Calculated properties

Calculations on AgIn4AlSe8 in P-42m with r²SCAN yield a volume per atom of 28 Å3/atom. Calculations on PdRu6 in R-3m with SG4 yield a mean density of states in a window of roughly ±0.2 eV centred on EF of 1.109 states/eV per atom. With HSE06, we obtain for KVCl6 (potassium vanadium chloride) in F-43m (uniaxial strain ∥ [111]: +2%) (remark: doubtful) an electron band mass of 2.29 m₀. Calculations on Zr3TiHf2Ge4 (zirconium titanium hafnium germanide) in Amm2 with r²SCAN+rVV10 yield a ΔHf of -0.8 eV per atom. With HSE06, we obtain for the Li-Ta-Pt-Zn compound LiTaPtZn in F-43m a Poisson's ratio from the Hill-averaged bulk and shear moduli of 0.285, a longitudinal sound speed in the polycrystalline material of 4.731 km s⁻¹, a shear sound speed (polycrystalline) of 2.594 km s⁻¹ and a θD from elastic constants of 353.6 K. With PBEsol+DMFT, we obtain for SrRuTeO6 in P312 ((0001) biaxial strain, ε = -0.75%) a largest paramagnetic-state d-shell local moment at long times of 1.722 μB and a largest instantaneous d-shell moment m_inst of 2.073 μB. With rev-vdW-DF2, we obtain for 1T-manganese ditelluride in P-3m1 a MAE density (easy axis if positive) of 5.284 MJ/m³, an element-resolved orbital moment for the most magnetic element of 0.074 μB and a Poisson's ratio from the Hill-averaged bulk and shear moduli of 0.288. With r²SCAN, we obtain for AlAgMo2O8 (aluminum silver molybdenum oxide) in P-3m1 (constrained to the ScAgMo2O8 lattice) an electron band mass of 2.21 m₀. With HISS, we obtain for Ca2NiAu3Ga4 in P-4m2 a volume per atom of 19 Å3/atom. With r²SCAN, we obtain for Cu2Fe2TeO6 in C2/m a mean density of states in a window of roughly ±0.4 eV centred on EF of 0.280 states/eV per atom, a DOS spin polarization near EF of 27.18 % and a max. atomic spin moment ms of 3.724 μB. With MACE-MPA-0 (machine-learned potential), we obtain for 2H-Si0.5Ge0.5 a volume per atom of 22 Å3/atom. With r²SCAN, we obtain for SnSTe in P2/m (remark: doubtful: it includes the strain energy of another functional's geometry) a ΔHf of -0.3 eV per atom. Calculations on PbCu3InS4 in Ama2 with vdW-DF2 yield an onset of the high-absorption region (α ≥ 10/μm) of 1.561 eV, a reflectivity R(λ = 589 nm) of 37.65 %, a real refractive index (589 nm) of 3.617, an Im(ñ) at 589 nm of 1.373, a real refractive index (193 nm) of 1.699 and an Im(ñ) at 193 nm of 2.070. With r²SCAN, we obtain for InAl5SbAs5 in P3m1 (P = 2 GPa) a volume per atom of 24 Å3/atom. With r²SCAN, we obtain for scheelite-type lutetium orthovanadate in I41/a (uniaxial strain ∥ [110]: +1%) a volume per atom of 11 Å3/atom. Experiment gives unstrained LuVO4 (I41/amd) a volume of 12.80 Å³/atom (298 K, diffraction). With SG4, we obtain for In3Ga3P2As4 in P3m1 ((11-20) biaxial strain, ε = +1.6%) an E_strained − E_unstrained of 4.330 meV/atom and an avg. in-plane stress (+ = tension) of 1.901 GPa. Calculations on the Os-Pt compound Os4Pt5 in I4/mmm with TM yield a ΔHf of 0.1 eV per atom. Calculations on monoclinic AlNbO4 in C2/m (+1.5% uniaxial strain along [010]) with PET-MAD-S 1.6+D3(BJ) (machine-learned potential) yield an E_strained − E_unstrained of 2.268 meV/atom and a uniaxial stress σ (positive in tension) of 4.079 GPa. With SevenNet-0 (machine-learned potential), we obtain for Cs2NaP (cesium sodium phosphide) in P63/mmc (constrained to the Rb2NaP lattice) a K0 of 21 GPa. With AM05, we obtain for ordered Fe3Ga0.5In0.5 in P4/mmm a ΔHf of 0.0 eV per atom. With r²SCAN, we obtain for Ca2CPNIBr in Pm (remark: doubtful) an electron band mass of 1.52 m₀. Calculations on C17H22B10 in P-1 with r²SCAN+D3(BJ)-ATM yield a calculated energy band gap of 2.1 eV. With N12, we obtain for B2 cobalt monosilicide (uniaxial strain ∥ [001]: +1.6%) a magnetic moment per atom of 0.2 μ_B/atom. Calculations on C10H6Se2 in P-1 ((001) biaxial strain, ε = -1%) with HSEsol yield a calculated energy band gap of 3.0 eV.